## hexagonal Al$_{4}$SiC$_{4}$
r2SCAN results
formation energy: -0.19 eV/atom

## tetragonal AlInSb$_{2}$ (I$\bar{4}$2d)
r2SCAN+rVV10 results
magnetic moment: 0.00 μB/atom

## tetragonal Nb$_{4}$N$_{5}$ (I4/m)
r2SCAN results
bulk modulus: 290 GPa

## rutile MnO$_{2}$
r2SCAN results
largest atomic moment: 2.39 μB
magnetisation: 0.00 T
lead of parallel spins over the best other order: -58.8 meV per magnetic atom
experiment: ordered moment 2.34 μB (rutile, for Mn, neutron scattering)